When FeWO4 (P2/c) is measured, the volume is 11.25 Å³/atom (diffraction). AM05 gives ferberite (iron(II) tungstate) an average volume per atom of 11 A^3/atom.